Calculated properties

We ran r²SCAN on NiSi$_{3}$P$_{4}$ [I$\bar{4}$2m] and found that its mean atomic volume is 17.3 Å³/atom. When it is measured, the volume is 17.22 Å³/atom (diffraction).

We ran PBE on Y$_{3}$NiAl$_{3}$Ge$_{2}$ [P$\bar{6}$2m] and found that its mean atomic volume is 19.5 Å³/atom. When it is measured, the volume is 19.31 Å³/atom (diffraction).

When LiAcSi [P6$_{3}$/mmc] is calculated with r²SCAN, the mean atomic volume is 25.8 Å³/atom.

We ran r²SCAN+rVV10 on Cu2SeS3 [P21/m] and found that its mean atomic volume is 18.1 Å³/atom.

We ran r²SCAN on Ba$_{2}$La$_{2}$As$_{3}$ [I2$_{1}$3] and found that its mean atomic volume is 31.2 Å³/atom.

We ran r²SCAN on Pt4CuAl3 [Im-3m] and found that its mean atomic volume is 14.1 Å³/atom.

When RbSbS2 [P-1] is calculated with r²SCAN+rVV10, the mean atomic volume is 29.3 Å³/atom. As measured, RbSbS2 (P1) has a volume of 29.52 Å³/atom (diffraction).

When CuBe [Pm-3m] is calculated with PBE, the mean atomic volume is 9.8 Å³/atom. Measurements on it find a volume of 9.82 Å³/atom (diffraction).

When Cs$_{2}$KP [P6$_{3}$/mmc] is calculated with r²SCAN, the mean atomic volume is 41.9 Å³/atom.

We ran rev-vdW-DF2 on alpha-germanium monotelluride and found that its mean atomic volume is 27.6 Å³/atom. As measured, GeTe (Fm-3m) has a volume of 26.81 Å³/atom (diffraction).

We ran r²SCAN on Ca$_{6}$Ni$_{7}$ [R$\bar{3}$m] and found that its mean atomic volume is 18.8 Å³/atom.

We ran PBE on CaPd$_{2}$Sb [Fm$\bar{3}$m] and found that its mean atomic volume is 19.6 Å³/atom.

We ran r²SCAN on CaReF$_{6}$ [Fm$\bar{3}$m] and found that its mean atomic volume is 18.5 Å³/atom.

When NaCrOF$_{2}$ [Pnma] is calculated with r²SCAN, the mean atomic volume is 10.9 Å³/atom.

We ran r²SCAN+rVV10 on Ag2BaSiS4 [I-42m] and found that its mean atomic volume is 22.6 Å³/atom.

We ran r²SCAN on Na$_{2}$NiAs$_{2}$ [Cmcm] and found that its mean atomic volume is 20.9 Å³/atom.

When Co2Sn [Cmcm] is calculated with r²SCAN, the mean atomic volume is 14.4 Å³/atom. Measurements on Co2Sn (P63/mmc) find a volume of 12.62 Å³/atom (diffraction).

When FeTiSbO$_{6}$ [P4$_{2}$nm] is calculated with r²SCAN+U, the mean atomic volume is 10.9 Å³/atom.

We ran r²SCAN on ReCoBa2O6 [#225] and found that its mean atomic volume is 13.1 Å³/atom.

We ran r²SCAN on KCr2O2N [R-3m] and found that its mean atomic volume is 11.0 Å³/atom.

When LiTiSi$_{2}$O$_{6}$ clinopyroxene [C2/c] is calculated with r²SCAN, the mean atomic volume is 10.6 Å³/atom.

When TaRh$_{2}$Zn [Fm$\bar{3}$m] is calculated with r²SCAN, the mean atomic volume is 14.6 Å³/atom.

When montroydite (mercury oxide) is calculated with r²SCAN+rVV10, the mean atomic volume is 16.0 Å³/atom. As measured, it has a volume of 16.07 Å³/atom (diffraction).

We ran r²SCAN+U+rVV10 on Mn2FeCl6 [P2/m] and found that its mean atomic volume is 21.7 Å³/atom.